First-principles data

Y3Sc6Tl2PbC3 (P-3m1)
functional: linear response in r2SCAN
electron-phonon coupling λ in r2SCAN: 0.12

LiPd (R-3m)
functional: r2SCAN
volume: 14 Å³ per atom
measured: LiPd (P-6m2): volume 13.85 Å³/atom (diffraction)